Calculated properties

When monoclinic As2Se3 in P21/c is calculated with r2SCAN+D3(BJ) (remark: without LO-TO splitting), the top zone-centre optical mode is 284 1/cm.
When Mg2Cd2S3Te in Cmmm is calculated with GGA-PBEsol (remark: without LO-TO splitting), the top zone-centre optical mode is 256 1/cm.
When tetragonal Ni5GeAl in P4/mmm, #123 is calculated with GGA-PBEsol, the electronic density of states near the Fermi level (within about 0.2 eV) is 0.951 states/eV per atom, the G_Hill is 57.48 GPa, the Hill-averaged Young's modulus is 154.7 GPa, the elastic stiffness constant C11 is 226.9 GPa, the elastic stiffness constant C12 is 131.3 GPa and the elastic stiffness constant C13 is 155.5 GPa.
We ran r2SCAN+SOC on Ta3Nb2Mo in Cmmm and found that its electronic density of states near the Fermi level (within about 0.4 eV) is 1.124 states/eV per atom and its ΔE_mix vs. Cmmm Nb5Mo and Cmmm Ta5Mo is -18.61 meV per atom.
We ran PBEsol+U on tetragonal EuAgSF in P4/nmm, #129 and found that its magnetic moment per atom is 1.75 Bohr magnetons per atom.
We ran r²SCAN on orthorhombic Ga5P2As3 in Imm2, #44 and found that its lattice parameter a is 3.947 Å, its b-axis lattice constant is 19.72 Å, its unit-cell edge length c is 5.576 Å, its crystal density is 4.861 g/cm³ and its mean nearest-neighbour (NN) spacing is 2.391 Å.
When rhombohedral Ga2Al3As4P in R3m, #160 is calculated with r²SCAN (remark: doubtful), the lattice thermal conductivity in the c direction at 300 K is 19.47 W/(m K).
When tetragonal YNbO4 in I41/a is calculated with optB86b-vdW, the calculated lowest direct bandgap is 4.046 eV. In experiments on YNbO4 (monoclinic fergusonite, C2/c), the band gap is 4.56 eV (powder, 300 K, diffuse reflectance).